Computed values

## Ti2SiGe3 (C2), +1% uniaxial strain along [001]
DFT (PBE) results
mean atomic volume: 15.7 Å³/atom

## ordered Mg<sub>0.25</sub>Zn<sub>0.75</sub>O (P3m1, no. 156), ε_[0001] = +4.5%, uniaxial
DFT-LDA results
mean atomic volume: 11.8 Å³/atom

## monoclinic NiNaO<sub>2</sub>, -2.4% equibiaxial strain in (001)
DFT (PBEsol) results
mean atomic volume: 9.5 Å³/atom
observed: unstrained NiNaO2 (C2/m): volume = 9.98 Å³/atom (diffraction)

## TiTa2Nb2N5 (C2/m), +0.5% biaxial strain in the (001) plane
DFT (PBE) results
mean atomic volume: 10.7 Å³/atom